Simulation summary

Experimentally, Ba5Ru2O10 (P63/mmc) has a volume of 16.32 Å³/atom (293 K, diffraction). Ba5Ru2O10 (P63/mmc) was studied in r2SCAN meta-GGA, where its volume equals 16.2 Å³/atom.
RuIr3Zn12 (P-6m2, No. 187) was studied in r2SCAN meta-GGA, where its volume equals 13.6 Å³/atom.
Zr2Si2AsTe (P4mm, No. 99) was studied in r2SCAN meta-GGA, where its volume equals 19.6 Å³/atom.
Li2Sr3CuAs3 (Cmcm, No. 63) was studied in r2SCAN+rVV10, where its volume equals 22.9 Å³/atom.
In experiments on Rb2Sn2O3 (R-3m), the volume is 23.07 Å³/atom (diffraction). Rb2Sn2O3 (R-3m, No. 166) was studied in r2SCAN+rVV10, where its volume equals 22.6 Å³/atom.
Within r2SCAN meta-GGA, Ti3B4C2 (R-3m, No. 166) is found to have a volume of 9.0 Å³/atom.
Within r2SCAN+U, Ca3V17O20 (R-3m, No. 166) is found to have a volume of 10.5 Å³/atom.
In experiments on Li2CdSnS4 (Pmn21), the volume is 22.48 Å³/atom (296 K, diffraction). Li2CdSnS4 (Pmn21) was studied in HSE06+D3, where its volume equals 21.6 Å³/atom.
SrPb2Ir3O11 (Pn-3) was studied in r2SCAN meta-GGA, where its volume equals 12.8 Å³/atom.
GdMnBi2 (P4/nmm, No. 129) was studied in r2SCAN meta-GGA, where its volume equals 26.7 Å³/atom.
NaCuAl2S4 (Pc, No. 7) was studied in r2SCAN meta-GGA, where its volume equals 20.6 Å³/atom.
Cd2GeS4 (I-42m) was studied in HSE06+D3, where its volume equals 24.1 Å³/atom.
Within HSE06 hybrid DFT, Cu2TiO3 (P63/mmc, No. 194) is found to have a volume of 25.8 Å³/atom.
Within r2SCAN+rVV10, Cs2Hf6P3Te6 (P-31m, No. 162) is found to have a volume of 28.3 Å³/atom.
KRu11O44(IO3) (P1, No. 1) was studied in optB86b-vdW, where its volume equals 15.9 Å³/atom.
Within r2SCAN meta-GGA, Al8AsP7 (P2/m) is found to have a volume of 20.9 Å³/atom.
Within r2SCAN meta-GGA, Li2YAu4 (I4/mmm, No. 139) is found to have a volume of 18.2 Å³/atom.
Y2(AsO4)(PO4) (I-4m2) was studied in r2SCAN meta-GGA, where its volume equals 12.6 Å³/atom.
When NbPd3 (Pmmn) is measured, the volume is 15.06 Å³/atom (diffraction). beta-NbPd3 (Pmmn) was studied in r2SCAN meta-GGA, where its volume equals 15.3 Å³/atom.
3R-MoSeS (R3m) was studied in r2SCAN+rVV10, where its volume equals 19.2 Å³/atom.
Hf4InN (P2/m) was studied in r2SCAN meta-GGA, where its volume equals 18.7 Å³/atom.
Ca18HfOsMo4O36 (P-3, No. 147) was studied in r2SCAN meta-GGA, where its volume equals 14.0 Å³/atom.
LiMg4RhF12 (P21212, No. 18) was studied in r2SCAN meta-GGA, where its volume equals 10.9 Å³/atom.
GaCrO3 (C2/m, No. 12) was studied in r2SCAN meta-GGA, where its volume equals 10.5 Å³/atom.
Within r2SCAN meta-GGA, Rh2FeGa (P4/mmm, No. 123) is found to have a volume of 13.3 Å³/atom.
Li3Ag2AuSc2Ga4O12 (C2/m) was studied in r2SCAN meta-GGA, where its volume equals 10.9 Å³/atom.
TlBa2W2ReO12 (C2/c, No. 15) was studied in r2SCAN meta-GGA, where its volume equals 17.2 Å³/atom.
LiY4Si3 (I4/mcm, No. 140) was studied in r2SCAN meta-GGA, where its volume equals 23.1 Å³/atom.
Within r2SCAN+rVV10, Ca3Mg2As2Te2 (R-3m, No. 166) is found to have a volume of 26.9 Å³/atom.
Within r2SCAN meta-GGA, NiPt (Pm, No. 6) is found to have a volume of 13.3 Å³/atom.
Within HSE06 hybrid DFT, Sc2TiO5 (P21/c, No. 14) is found to have a volume of 12.4 Å³/atom.
As measured, Fe2WO6 (Pbcn) has a volume of 10.59 Å³/atom (diffraction). Within r2SCAN+U, Fe2WO6 (Pbcn) is found to have a volume of 10.6 Å³/atom.